First-principles data

InCuBa3 (space group C2/m), neutral vacancy on the copper sublattice (V(Cu)), pure-element reservoirs, 30-atom supercell by DFT-PBEsol -> defect formation enthalpy ΔHf 0.14 eV
cobalt monosulfide (space group P-3m1) by DFT-r2SCAN -> lattice parameter a 3.298 Å, c-axis length 5.232 Å
Pt2RhMg3 (space group P-3m1), neutral vacancy on the platinum sublattice (V(Pt)) (site 2 of 3), 48 atoms/cell by DFT-PBEsol -> DOS near EF (about ±0.4 eV) 0.276 states/eV per atom
AlGa2AsSb2 (space group Cm), magnesium on the aluminum site (Mg(Al)), sublattice concentration 1/6 by DFT-r2SCAN -> lattice parameter a 14.08 Å, unit cell dimension b 4.229 Å, c-axis length 6.018 Å, mean distance between the dopant and its 4 nearest neighbours 2.693 Å, relative variation of the volume per atom 0.628 %
Au4Sc3 (space group I4/mmm) by r2SCAN+SOC (remark: doubtful: the average over energy may be far from the value at the Fermi level itself, and can even change the other way) -> DOS near EF (about ±0.4 eV) 0.649 states/eV per atom
BaBiBS4 (space group P-1), In substituting for B, 1 in 6 by DD-RSH-CAM -> computed maximum bandgap in the neighbourhood of the Fermi energy 2.892 eV, computed electronic gap between occupied and empty levels 2.892 eV [experiment: undoped BaBiBS4 (C2/m): band gap 2.34 eV (experimental value quoted from Geng et al.)]
AlMg2Ca3 (space group Cmmm), neutral vacancy on the calcium sublattice (V(Ca)) (next to 3 Al, 6 Ca and 5 Mg), pure-element reservoirs, 36-atom supercell by TM (remark: doubtful: it includes the strain energy of another functional's geometry) -> defect formation enthalpy ΔHf 1.56 eV
AlSc5N6 (space group P-3m1), hafnium on the scandium site (Hf(Sc)) (site 3 of 3), sublattice concentration 1/20 by r2SCAN+D3(BJ) (remark: doubtful) -> energy of substitution -0.33 eV
Hf4RhPd (space group Cmmm) by PET-OMat-S (machine-learned potential) -> lowest zone-centre optic mode frequency (negative when imaginary) 77.93 cm^-1
Zn8RuMg3 (space group P3m1), neutral vacancy on the magnesium sublattice (V(Mg)) (next to 4 Mg and 12 Zn), 36 atoms/cell by vdW-DF-cx -> DOS near EF (about ±0.4 eV) 0.275 states/eV per atom
Gd2GeO5 (space group P2_1/c), tantalum on the germanium site (Ta(Ge)), sublattice concentration 1/4 by DFT-PBEsol -> lattice parameter a 9.403 Å, unit cell dimension b 7.121 Å, c-axis length 6.727 Å, mean distance between the dopant and its 4 nearest neighbours 1.897 Å, relative variation of the volume per atom 0.771 %
AuCo2Hf5 (space group I4/mcm) by DFT-r2SCAN -> DOS near EF (about ±0.4 eV) 0.854 states/eV per atom
Al5Zn2Sr(010) surface (space group Immm), t_film = 7.3 Å by DFT-HSE06 (remark: doubtful) -> DOS near EF (about ±0.2 eV) 0.421 states/eV per atom
Al3CuPt4(100) surface (space group Fmmm), t_film = 5.9 Å by DFT-PBEsol -> specific surface energy 1.95 J/m²
ZnCd3Se3Te (space group Cm) by DFT-PBEsol -> cell volume per atom 28.0 Å3/atom
SnNi2Sb (space group Pmmn) by DFT (LDA) (remark: doubtful: it includes the strain energy of another functional's geometry) -> formation energy from the elements -0.34 eV/atom
Co2HfB2 (space group I4/mmm), carbon on the boron site (C(B)), sublattice concentration 1/10 by PBEsol+DMFT -> highest long-lived on-site d-electron moment in the paramagnetic (PM) phase 0.081 μB, max. instantaneous d moment 1.428 μB
BiPbFr(010) surface (space group Imm2), t_film = 14.3 Å by DFT-r2SCAN -> CBM depth below vacuum 2.74 eV
HfNb2Ti3C6 (space group C2/m), neutral Ti vacancy (site 1 of 2), 36-atom cell, from the pure elements by DFT-PBEsol -> defect formation enthalpy ΔHf 7.83 eV
Al5NiTi (space group R3m), tantalum on the titanium site (Ta(Ti)), sublattice concentration 1/4 by r2SCAN+SOC -> DOS near EF (about ±0.4 eV) 0.469 states/eV per atom
Al2PAs (space group C2), neutral As-on-Al antisite (next to 1 As and 3 P), 36-atom cell by DFT-r2SCAN -> computed maximum bandgap in the neighbourhood of the Fermi energy 0.516 eV, computed electronic gap between occupied and empty levels 0.053 eV
ReLaK2N4 (space group I-4) by DFT-HSE06 -> computed lowest direct band-gap energy E_dir 3.181 eV
ZnMgS2 (space group Pna2_1) by revPBE0 -> computed maximum bandgap in the neighbourhood of the Fermi energy 4.701 eV, computed electronic gap between occupied and empty levels 4.701 eV
AuMn2C (space group R-3m), lithium on the gold site (Li(Au)), 14.3% Li doping by DFT-r2SCAN -> lattice parameter a 2.909 Å, c-axis length 19.83 Å, mean distance between the dopant and its 12 nearest neighbours 2.823 Å, relative variation of the volume per atom -0.664 %
Pd3K2Se4 (space group Fddd), neutral helium interstitial defect (He(i)), pure-element reservoirs, 36-atom supercell by DFT-r2SCAN -> defect formation enthalpy ΔHf 0.43 eV
Cr2Y2CSi2 (space group C2/m) by DFT-HSE06 -> computed band gap Eg 0.00 eV
KLiZnTe2 (space group C2/m), (100) surface, 6.0 Å film by DFT-HSE06 -> E_vac − E_VBM 4.22 eV
NiRb2Cl5 (space group I4mm) by DFT-PBEsol -> lowest zone-centre optic mode frequency (negative when imaginary) 42.48 cm^-1
SnZrScC (space group P-6m2), neutral interstitial tin (Sn(i)), 32 atoms/cell by AM05 -> DOS near EF (about ±0.4 eV) 0.357 states/eV per atom
Ga5NPAs3 (space group Cm), neutral vacancy on the gallium sublattice (V(Ga)) (site 2 of 5), pure-element reservoirs, 30-atom supercell by r2SCAN+D4 -> defect formation enthalpy ΔHf 3.89 eV
TaNb4VC3 (space group P1), neutral V vacancy, 36-atom cell, from the pure elements by DFT-HSE06 (remark: doubtful: it includes the strain energy of another functional's geometry) -> defect formation enthalpy ΔHf 5.00 eV
CaMgAuAl (space group C2/m) by TASK -> DOS near EF (about ±0.2 eV) 0.352 states/eV per atom